Simulation summary

Crystal & Space group & System & Method & Remark & Highest phonon wavenumber at q = 0 (without LO–TO splitting) [cm-1] & experiment \\
\hline
Rb2CaH4 & I4/mmm & - & PET-MAD-S 1.6 (machine-learned potential) & without LO-TO splitting & 1169 & - \\
Sb2Se2Te & R-3m & under biaxial strain of -2% in the (0001) plane & PBE+D3(BJ) & without LO-TO splitting & 202 & - \\
boron nitride & P-6m2 & under an applied pressure of 1 GPa & rev-vdW-DF2 & without LO-TO splitting & 1350 & BN (hexagonal, AA' stacking, P63/mmc) at ambient pressure: highest zone-centre phonon 1367 cm⁻¹ (infrared spectroscopy) \\
Nb5C6 & P6_3/mcm & - & PET-OMat-S (machine-learned potential) & without LO-TO splitting & 679 & - \\
H2FeO2 & - & sheet & r2SCAN meta-GGA & without LO-TO splitting & 3848 & - \\
Fe2CoPd & P4/mmm & -4.5% biaxial strain in the (001) plane, other dimensions held & DFT (PBE) & without LO-TO splitting & 280 & - \\
Cu2GaVSe4 & I-4 & - & PET-OMat-S (machine-learned potential) & without LO-TO splitting & 278 & - \\
BeCo & Pm-3m & - & revTPSS & without LO-TO splitting & 557 & - \\
HfRuTiN3 & Imm2 & - & SevenNet-0 (machine-learned potential) & without LO-TO splitting & 536 & - \\
magnesium tin nitride & I-42d & - & DFT (PBEsol) & without LO-TO splitting & 625 & - \\
B4AsN3 & P-43m & - & DFT-LDA & without LO-TO splitting & 1155 & - \\
MnPtAl4 & I4/mmm & - & SevenNet-0 (machine-learned potential) & without LO-TO splitting & 324 & - \\
ordered Ge0.75Si0.25 & P3m1 & uniaxial strain ε = -1.5% along [0001] & Tersoff (force field) & without LO-TO splitting & 437 & - \\
cubic niobium(III) nitride & - & - & DFT (PBE) & without LO-TO splitting & 375 & - \\
gallium(III) antimonide-I & - & - & DFT-LDA & without LO-TO splitting & 226 & highest zone-centre phonon 226 cm⁻¹ (by Raman scattering, on a bulk sample) \\
HfS2 & P-3m1 & on the lattice of HfSe2 & DFT-LDA & without LO-TO splitting & 315 & unstrained HfS2 (1T, P-3m1): highest zone-centre phonon 337.4 cm⁻¹ (single crystal, 300 K, Raman scattering) \\
K3In3Bi2 & P-6m2 & - & PET-OMat-S (machine-learned potential) & without LO-TO splitting & 148 & - \\
Mg2ScPO2 & I4/mmm & - & SevenNet-0 (machine-learned potential) & without LO-TO splitting & 454 & - \\
ScBN2 & P3m1 & - & DFT (PBE) & without LO-TO splitting & 1062 & - \\
2H-copper scandium oxide & - & - & MACE-MPA-0 (machine-learned potential) & without LO-TO splitting & 720 & - \\
CuBiPI & R3m & - & PET-OMat-S (machine-learned potential) & without LO-TO splitting & 252 & - \\
Re2MoO9 & P4/mmm & - & CHGNet 0.3.0 (machine-learned potential) & without LO-TO splitting & 607 & - \\
ordered Ge0.9Sn0.1 & R3m & - & GFN1-xTB (tight binding) & without LO-TO splitting & 248 & - \\
CdZnS2 & P3m1 & +2% biaxial strain in the (0001) plane & DFT (PBEsol) & without LO-TO splitting & 318 & - \\